With PBEsol, we obtain for NaInO2 (R-3m) (+0.5% uniaxial strain along [0001]) a volume of 12.5 Å^3/atom.
Calculations on tetragonal AlCoRhTi (P4mm) with MACE-MPA-0 (machine-learned potential) yield a volume of 13.4 Å^3/atom.
Calculations on TiRu2Ta (P4/mmm) with PBE yield a volume of 15.3 Å^3/atom.
With PET-MAD-S 1.6 (machine-learned potential), we obtain for Ba (Im-3m) a volume of 63.0 Å^3/atom. In experiments on it, the volume is 63.44 Å³/atom (300 K, diffraction).
Calculations on antifluorite dilithium selenide (-0.8% [001] uniaxial strain) with PBE yield a volume of 18.0 Å^3/atom. In experiments on unstrained Li2Se (Fm-3m), the volume is 18.05 Å³/atom (diffraction).
Calculations on tetragonal ordered In0.25Sc0.25Al0.5N (I-4) with PBEsol yield a volume of 12.5 Å^3/atom.
With PET-OMat-S (machine-learned potential), we obtain for B1 common salt (at 8 gigapascals) a volume of 18.7 Å^3/atom. In experiments on NaCl (Fm-3m) at ambient pressure, the volume is 21.99 Å³/atom (293 K, diffraction).
With r2SCAN, we obtain for cubic zinc monosulfide a volume of 19.5 Å^3/atom. Measurements on it find a volume of 19.09 Å³/atom (diffraction).
Calculations on Ga2AlN3 (P-3m1) with PBE+rVV10L yield a volume of 9.2 Å^3/atom.
Calculations on trigonal Ga3P2As (P3m1) with r2SCAN+D3(BJ) yield a volume of 20.8 Å^3/atom.
With PET-OMat-S (machine-learned potential), we obtain for Ba2N (R-3m) a volume of 36.5 Å^3/atom. In the lab, it shows a volume of 35.03 Å³/atom (293 K, diffraction).
Calculations on hexagonal GaBNAs (P-6m2) ((0001) biaxial strain, ε = +1%) with LDA yield a volume of 15.6 Å^3/atom.
Calculations on diamond (carbon) with PBEsol yield a volume of 5.6 Å^3/atom. In experiments on it, the volume is 5.67 Å³/atom (303 K, diffraction).
Calculations on ilmenite-type sodium metaniobate with PBEsol yield a volume of 12.8 Å^3/atom. Experimentally, NaNbO3 (R-3) has a volume of 12.83 Å³/atom (diffraction).
With PBE, we obtain for B1 barium monosulfide ((111) biaxial strain, ε = -1.5%) a volume of 32.6 Å^3/atom. Experimentally, unstrained BaS (Fm-3m) has a volume of 32.58 Å³/atom (diffraction).
Calculations on NiAs-type titanium monoarsenide with PBEsol yield a volume of 17.1 Å^3/atom.